Simulation summary

| Formula | Space group | Theory | Incompressibility [GPa] | lab value |
|---|---|---|---|---|
| Zr4SiP3 | P-6m2 | DFT (PBEsol) | 140 | - |
| PbSrTl2Si2Te6 | P-31c, No. 163 | r2SCAN+rVV10 | 28 | - |
| chalcopyrite AlGaAs2 | - | r2SCAN meta-GGA | 74 | - |
| YGe2Si6O | R-3m, No. 166 | r2SCAN meta-GGA | 96 | - |
| Mg23La6Si | Fm-3m, No. 225 | r2SCAN meta-GGA | 39 | - |
| baddeleyite-type titanium(IV) oxide | - | r2SCAN meta-GGA | 186 | bulk modulus 290 GPa (powder, high-pressure X-ray diffraction) |
| beryllium polonide | P63mc, No. 186 | r2SCAN meta-GGA | 50 | - |
| Pd2Cu7Te12 | P-31m, No. 162 | r2SCAN+rVV10 | 74 | - |
| Cu3Sn | P63/mmc | r2SCAN+rVV10 | 132 | Cu3Sn (Pmmn): bulk modulus 113.8 GPa (ultrasonic pulse-echo) |
| PuCu2O4 | I41/a, No. 88 | r2SCAN+U | 182 | - |
| Zn3Mn4GeN8 | R3m | r2SCAN meta-GGA | 162 | - |
| Dy2Mn2BeB7 | Pmc21 | r2SCAN meta-GGA | 182 | - |
| AuAgAs2Te2 | Cc, No. 9 | r2SCAN+rVV10 | 31 | - |
| SrBaPH | P21/c, No. 14 | r2SCAN+rVV10 | 36 | - |
| BiAuCu2PdMg | Cm, No. 8 | DFT (PBEsol) | 113 | - |
| PdFe2 | Immm, No. 71 | r2SCAN meta-GGA | 171 | - |